Crystal & Symmetry & Case & Functional & Remark & Result & measured \\
\hline
trigonal GaAlN₂ & P3m1, #156 & P3m1 ordering, 17% unlike pairs & DFT-PBE & doubtful: it includes the strain energy of another functional's geometry & formation enthalpy -0.8 eV per atom & - \\
Sm2NbVO8 & I-4 & - & DFT-PBEsol & - & largest local spin magnetic moment μ_spin 4.936 μ_B & - \\
monoclinic In₂BrI & Cm, #8 & (001)-plane biaxial strain: +2% & DFT (LDA) & - & E_strain 2.672 meV per atom; mean in-plane normal stress in the tension-positive convention 0.695 GPa & - \\
hexagonal titanium (Ti) & P6/mmm, #191 & - & MS2 & - & V/N 17 Å^3/atom & Ti (P63/mmc): volume 17.66 Å³/atom (diffraction) \\